| Formula | Symmetry | Case | experiment | Theory | Computed smallest direct gap [eV] |
|---|---|---|---|---|---|
| Si2CGe (11-20) surface | No. 160 | 3.4 Å film | - | DFT (PBE) | 0.908 |
| ordered HgS0.5Se0.5 (110) surface | No. 26 | 11.0 Å film | - | DFT-LDA | 0.401 |
| GaAl2Sb3 (11-20) surface | No. 156 | 8.8 Å film | - | PBE0@PBE | 2.347 |
| HfZrS2Se2 | No. 8 | 2D sheet, 3 layers | - | DFT-LDA | 0.385 |
| ordered InSe0.5S0.5 | No. 164 | - | - | DFT-LDA | 0.332 |
| ditantalum pentoxide (010) surface | No. 59 | 13.0 Å film | bulk Ta2O5 (Amm2): band gap = 4.0 eV (powder, diffuse reflectance) | HSE06@PBE | 3.907 |
| hexagonal gallium monotelluride | No. 194 | - | GaTe (P63/mmc): smallest direct gap = 1.45 eV (film, optical transmission) | r2SCAN+D3(BJ) | 1.191 |
| barium dichloride | - | film, in (10-10) orientation,, about 14 Å thick, with I for the outermost Cl | - | HSE06@PBE | 4.644 |
| lanthanum oxyselenide (11-20) surface | No. 164 | 8.1 Å film | - | DFT (PBE) | 2.331 |
| 24H-CdI2 | P3m1 | sheet, 1 layer | CdI2 (P63mc): smallest direct gap = 3.8 eV (at an unstated temperature, by optical reflectivity, on a single crystal) | PBE+D3(BJ) | 2.657 |
| 1T-hafnium(IV) sulfide | - | 2D sheet, 1 layer | - | DFT-LDA | 1.889 |
| zinc-blende Si0.5Ge0.5 (110) surface | No. 216 | 15.8 Å film, hydrogen-capped | - | PBE0@PBE | 2.217 |
| ordered In0.4Al0.6P (100) surface | No. 44 | 8.0 Å film | - | DFT (PBEsol) | 1.468 |
| β-gallium sesquioxide (100) surface | No. 12 | 6.0 Å film | bulk Ga2O3 (β, C2/m): smallest direct gap = 4.9 eV (ARPES) | vdW-DF2 | 2.123 |
| beta-tritin tetranitride | - | - | Sn3N4 (γ, spinel, Fd-3m): band gap = 1.55 eV | DFT (PBEsol) | 0.148 |
| Ca2SbCl (11-20) surface | No. 156 | 4.6 Å film | - | HSE06@PBE | 2.195 |
| Cd5S2Se2Te | Imm2 | (100) surface, 8.6 Å film | - | r2SCAN meta-GGA | 1.957 |
| platinum disulphide | No. 164 | 2D sheet, 2 layers | - | PBE+D3(BJ) | 1.230 |
| Sb2STe2 | No. 160 | 2D sheet, 2 layers | - | HSE06 hybrid DFT | 0.578 |
| Mg2CdZnS4 | P3m1 | - | - | DFT (PBE) | 1.919 |
| GaAlPAs (11-20) surface | No. 156 | 7.9 Å film | - | r2SCAN meta-GGA | 2.004 |
| orthorhombic indium(II) sulfide (001) surface | - | 3.9 Å film | bulk InS (orthorhombic, Pnnm): smallest direct gap = 2.58 eV (single crystal, 10 K, optical absorption) | DFT (PBE) | 1.342 |
| β-carborundum | - | - | smallest direct gap = 6.0 eV (cubic, 300 K) | HSE06@PBE | 5.766 |
| CuPt-ordered GaP0.5As0.5 (11-20) surface | - | 5.9 Å film | GaP0.5As0.5 (alloy, F-43m): smallest direct gap = 2.04 eV (polycrystal, 1e+17 carriers per cm³, 300 K, electroreflectance) | DFT (PBE) | 0.549 |
| indium monophosphide | - | film, in (110) orientation,, about 8 Å thick, with N for the outermost P | - | HSE06@PBE | 0.323 |
| Hg2P3Cl (001) surface | No. 15 | 11.2 Å film | - | PBE0@PBE | 1.188 |
| HfTiSe4 | Pc | (010) surface, 6.5 Å film | - | DFT (PBEsol) | 1.041 |
| ordered CdS0.5Se0.5 (11-20) surface | No. 156 | 6.3 Å film | - | HSE06@PBE | 2.740 |
| 1T-platinum(IV) selenide | No. 164 | 2D sheet, 2 layers | - | DFT (PBE) | 0.781 |
| 4H diamond (C) | P63/mmc | (0001) surface, 16.5 Å film, hydrogen-capped | bulk C (diamond, Fd-3m): smallest direct gap = 7.3 eV (298 K) | non-SCC DFTB+LJ (tight binding) | 7.799 |
| CdCl2 | R-3m | sheet, 5 layers | bulk CdCl2 (R-3m): band gap = 6.4 eV (single crystal, near-normal-incidence reflectance) | HSE06@PBE | 4.955 |
| ZrPtS2Se2 | No. 6 | - | - | r2SCAN+rVV10 | 0.884 |